{"formula": "orthorhombic Lu3Ho2Ni2In4", "sg": "Pbam", "xc": "DFT (PBE)", "lattice constant a [Å]": 7.869, "b lattice parameter [Å]": 17.66, "c lattice constant [Å]": 3.588}
{"formula": "orthorhombic Zn6B2C3O3", "sg": "Pmm2", "case": "at p = 12 GPa", "xc": "LAK", "D(E) averaged from about 0.4 eV below to about 0.4 eV above E_F [states/eV per atom]": 0.187}
{"formula": "monoclinic TiPtSi2", "sg": "P2_1/m", "case": "+1.5% (001) biaxial strain", "xc": "WC", "calculated bandgap [eV]": 0.00}
{"formula": "trigonal CO2", "sg": "P3_121", "xc": "DFT (PBEsol)", "mean atomic volume [A^3/atom]": 7.1, "lab value": "CO2 (Pa-3): volume 14.82 Å³/atom (150 K, diffraction)"}